We ran AM05 on Ni4Si4TiZr (Cmmm, No. 65) and found that its electronic density of states near the Fermi level (within about 0.4 eV) is 0.652 states/eV per atom and its ΔE_mix vs. I4/mmm ZrNi2Si2 and I4/mmm TiNi2Si2 is 9.657 meV/atom.

We ran BLYP on In2KPbRbSn (Imm2, No. 44) (remark: doubtful) and found that its electronic density of states near the Fermi level (within about 0.4 eV) is 0.390 states/eV per atom.

When RbNbF3 (Pm-3m) (on the lattice of RbVF3) is calculated with r²SCAN+D3(BJ) (remark: doubtful: a missing or small moment may come from starting with too little spin, or none), the electronic density of states near the Fermi level (within about 0.4 eV) is 0.810 states/eV per atom.

When BaHfPSb (Cm, No. 8) is calculated with r²SCAN+SOC, the electronic density of states near the Fermi level (within about 0.4 eV) is 0.218 states/eV per atom.

We ran DFT (PBEsol) on Al2CaPbPt (Fmm2, No. 42) and found that its electronic density of states near the Fermi level (within about 0.4 eV) is 0.340 states/eV per atom and its maximum zone-centre vibrational frequency of the computational cell is 363.7 cm^-1.

We ran WC on Ta2GeSi3 (P4/nmm) (on the lattice of W2GeSi3) and found that its electronic density of states near the Fermi level (within about 0.4 eV) is 0.275 states/eV per atom.

When CaCuGa3 (F222, No. 22) is calculated with r2SCAN meta-GGA, the electronic density of states near the Fermi level (within about 0.4 eV) is 0.320 states/eV per atom and the maximum zone-centre vibrational frequency of the computational cell is 248.0 cm^-1.

When Bi3In4Ni4Sb (P-43m, No. 215) is calculated with LAK, the electronic density of states near the Fermi level (within about 0.4 eV) is 0.408 states/eV per atom.

We ran LDA (VWN) on V7Cr (P-4m2) and found that its electronic density of states near the Fermi level (within about 0.4 eV) is 1.353 states/eV per atom.

When AlMg (Pmmm, No. 47) is calculated with r2SCAN meta-GGA, the electronic density of states near the Fermi level (within about 0.4 eV) is 0.388 states/eV per atom, the Drude plasma energy ħω_p averaged over directions is 9.500 eV and the orientation-averaged ρλ product is 7.391 10⁻¹⁶ Ω m².

When Cu2Hg2La (Fmmm, No. 69) is calculated with optB88-vdW, the electronic density of states near the Fermi level (within about 0.4 eV) is 0.598 states/eV per atom.

We ran DFT-LDA on PbTi3 (Cmcm, No. 63) and found that its electronic density of states near the Fermi level (within about 0.4 eV) is 1.288 states/eV per atom.

We ran HSE06 hybrid DFT on CrMo2Ir6Zn3 (Cmmm) and found that its electronic density of states near the Fermi level (within about 0.4 eV) is 0.382 states/eV per atom, its maximum zone-centre vibrational frequency of the computational cell is 281.3 cm^-1 and its ΔE_mix vs. P4/mmm MoIr2Zn and P4/mmm CrIr2Zn is 1.075 meV/atom.

We ran SCAN on Cu6TaVZn4 (I4/mmm, No. 139) and found that its electronic density of states near the Fermi level (within about 0.4 eV) is 0.459 states/eV per atom.

When Pt4Si3Ge5 (P-43m) is calculated with DFT-LDA, the electronic density of states near the Fermi level (within about 0.4 eV) is 0.366 states/eV per atom.

We ran HSE06 hybrid DFT on hcp cobalt (remark: doubtful: it relaxed to a cell whose proportions differ from the given one's by over 8%) and found that its electronic density of states near the Fermi level (within about 0.4 eV) is 0.639 states/eV per atom, its spin polarization near the Fermi level is -64.94 % and its highest spin magnetic moment among all atomic sites is 2.185 μB. As measured, it has an ordered moment of 1.71 μB (powder, for Co).

We ran PBEsol+SOC on AsFe4Sb (Imma, No. 74) and found that its electronic density of states near the Fermi level (within about 0.4 eV) is 0.847 states/eV per atom, its highest spin magnetic moment among all atomic sites is 2.694 μB and its maximum magnitude of the site-projected orbital moment is 0.082 μB.

We ran DFT (PBEsol) on VMoO5 (vanadyl molybdate) (P4/n, No. 85) and found that its electronic density of states near the Fermi level (within about 0.4 eV) is 0.132 states/eV per atom, its spin polarization near the Fermi level is 43.88 % and its highest spin magnetic moment among all atomic sites is 0.933 μB. Experiment gives it an ordered moment of 0.41 μB (for V, 2 K, neutron powder diffraction).

We ran r2SCAN meta-GGA on Ti3Mn2Ru (P4/mmm) (remark: doubtful) and found that its electronic density of states near the Fermi level (within about 0.4 eV) is 0.682 states/eV per atom, its spin polarization near the Fermi level is -55.89 %, its maximum zone-centre vibrational frequency of the computational cell is 319.3 cm^-1 and its highest spin magnetic moment among all atomic sites is 2.056 μB.

We ran OFR2 on BaCdAu2Ag (F222) and found that its electronic density of states near the Fermi level (within about 0.4 eV) is 0.407 states/eV per atom.

When LaSe2Y (P4/mmm, No. 123) is calculated with DFT (PBEsol), the electronic density of states near the Fermi level (within about 0.4 eV) is 0.520 states/eV per atom, the maximum zone-centre vibrational frequency of the computational cell is 210.8 cm^-1 and the ΔE_mix vs. Fm-3m LaSe and Fm-3m YSe is 37.87 meV/atom.

When Co4RhTa3 (Cmmm, No. 65) is calculated with DFT-LDA, the electronic density of states near the Fermi level (within about 0.4 eV) is 0.981 states/eV per atom.

We ran BEEF-vdW on AsC2P3V4 (Pm, No. 6) and found that its electronic density of states near the Fermi level (within about 0.4 eV) is 0.476 states/eV per atom.

When ZnHgAl (P4/nmm) is calculated with optPBE-vdW (remark: doubtful), the electronic density of states near the Fermi level (within about 0.4 eV) is 0.321 states/eV per atom.

When Ge3Mo8Si (P422, No. 89) is calculated with DFT-LDA, the electronic density of states near the Fermi level (within about 0.4 eV) is 0.822 states/eV per atom.

We ran r²SCAN+D3(BJ)-ATM on AlSc3Si2 (Immm, No. 71) and found that its electronic density of states near the Fermi level (within about 0.4 eV) is 0.511 states/eV per atom.

When F8OW2 (C2/m, No. 12) is calculated with MS2, the electronic density of states near the Fermi level (within about 0.4 eV) is 0.460 states/eV per atom.

We ran TASK on rock-salt HgSe (Fm-3m) and found that its electronic density of states near the Fermi level (within about 0.4 eV) is 0.452 states/eV per atom.

We ran vdW-DF3-opt1 on BCHfZr2 (C2/c, No. 15) and found that its electronic density of states near the Fermi level (within about 0.4 eV) is 0.548 states/eV per atom and its ΔE_mix vs. Immm HfZr2C2 and Immm HfZr2B2 is -1.431 meV/atom.

When Ru3Zn2Ge (P2/m) is calculated with r2SCAN meta-GGA, the electronic density of states near the Fermi level (within about 0.4 eV) is 0.983 states/eV per atom and the maximum zone-centre vibrational frequency of the computational cell is 276.6 cm^-1.

When As2TiVZr2 (Immm, No. 71) is calculated with DFT (PBEsol), the electronic density of states near the Fermi level (within about 0.4 eV) is 0.535 states/eV per atom and the maximum zone-centre vibrational frequency of the computational cell is 332.7 cm^-1.

When N2Ti3Zn (P6_3/mmc, No. 194) is calculated with r²SCAN+D3(BJ), the electronic density of states near the Fermi level (within about 0.4 eV) is 0.490 states/eV per atom.